Simulation summary

| formula | symmetry | functional | mean atomic volume [Å³/atom] | expt. |
|---|---|---|---|---|
| Ca$_{4}$TiN$_{4}$ | No. 2 | r2SCAN | 15.7 | volume = 15.77 Å³/atom (diffraction) |
| ZnMn$_{2}$FeF$_{8}$ | No. 71 | PBE | 12.9 | - |
| Cs2InBr5 | Cmcm | r2SCAN+rVV10 | 39.4 | - |
| Cu3O4 | P4/m | r2SCAN | 12.5 | - |
| NbRe$_{2}$Al | No. 225 | r2SCAN | 15.2 | - |
| Hg$_{2}$MnBr$_{6}$ | No. 162 | r2SCAN+U+rVV10 | 28.6 | - |
| Zr$_{3}$OS | No. 63 | PBE | 15.9 | - |
| PdTl2I4 | P21/c, No. 14 | r2SCAN+rVV10 | 35.5 | - |
| Cs$_{2}$Ni(PO$_{4}$)(OH) | No. 11 | r2SCAN | 19.4 | - |
| NbWB$_{2}$ | No. 38 | PBE | 10.9 | - |
| Cs$_{3}$Au$_{3}$Sb$_{2}$ | No. 166 | r2SCAN | 37.8 | - |
| CaZnOS | No. 156 | r2SCANh | 17.2 | - |
| TiCl$_{3}$ | No. 12 | r2SCAN+U+rVV10 | 24.1 | volume = 23.39 Å³/atom (diffraction) |
| Na$_{5}$CoO$_{4}$ | No. 59 | PBE | 14.5 | Na5CoO4 (Pbca): volume = 14.00 Å³/atom (diffraction) |
| Li$_{2}$FeCrO$_{4}$ | No. 115 | r2SCAN | 8.8 | - |
| Cu$_{2}$Ti$_{3}$O$_{7}$ | No. 12 | HSE06 | 14.2 | - |
| CsFeNbO4 | I-4 | r2SCAN+rVV10 | 20.8 | - |
| BaCrSe3 | P63/mmc | PBE | 25.2 | - |
| LiCrTcO$_{4}$ | No. 20 | r2SCAN+U | 10.4 | - |
| AcGe | No. 63 | r2SCAN | 30.5 | - |
| SrBe$_{2}$F$_{6}$ | No. 3 | r2SCAN0 | 12.4 | - |
| LuYCl$_{6}$ | No. 148 | r2SCAN0 | 27.6 | - |
| As2PoTe2 | C2/m | r2SCAN+rVV10 | 29.8 | - |
| SrAu$_{2}$O$_{4}$ | No. 88 | r2SCAN+rVV10 | 13.8 | volume = 13.88 Å³/atom (diffraction) |
| ZnNi(CN)$_{2}$ | No. 15 | r2SCAN | 15.2 | - |
| LiAs2F7 | Cm | r2SCAN+rVV10 | 14.1 | - |
| ZnAlSbTe | No. 160 | r2SCAN+rVV10 | 28.7 | - |
| Sc$_{3}$TlB | No. 221 | PBE | 20.6 | volume = 18.47 Å³/atom (diffraction) |
| Ag$_{3}$CuF$_{6}$ | No. 14 | r2SCAN | 13.4 | - |
| Rb$_{2}$Lu$_{3}$AuO$_{6}$ | No. 166 | HSE06 | 16.2 | - |
| cubic Zr2C | Fd-3m | r2SCAN | 17.5 | - |
| CaNi(CN)$_{2}$ | No. 166 | r2SCAN | 16.2 | - |